Computed values

[HSE06@PBE] monoclinic ordered Ga0.5Al0.5N (010) surface [Cm], 6.3-Å-thick slab: calculated Eg = 3.45 eV
[HSE06@PBE] rhombohedral GeSe [R3m], (11-20) surface, 21.5 Å film: calculated Eg = 0.66 eV [observed: bulk GeSe (orthorhombic, Pnma): band gap 1.1 eV (indirect)]
[DFT (PBE)] layered hexagonal aluminum nitride (0001) surface, 12.6-Å-thick slab: calculated Eg = 3.26 eV [observed: bulk AlN (2H, P63mc): band gap 6.2 eV (300 K)]
[DFT (PBE)] hexagonal NaSnP (11-20) surface [P63mc], 3.9-Å-thick slab: calculated Eg = 0.82 eV [observed: bulk NaSnP (P63mc): optical gap 0.95 eV (from a Tauc plot for an indirect gap, at an unstated temperature, by diffuse reflectance)]
[PBE0] In4SbAs3 [P-43m]: calculated Eg = 0.00 eV
[PBE0] rutile (titania): calculated Eg = 4.14 eV [observed: band gap 3.0 eV (rutile)]
[HSE06@PBE] Ge2SeTe [P21/m]: calculated Eg = 0.40 eV
[HSE06@PBE] monoclinic ZnSiPAs (010) surface [Cc], 7.7-Å-thick slab: calculated Eg = 1.42 eV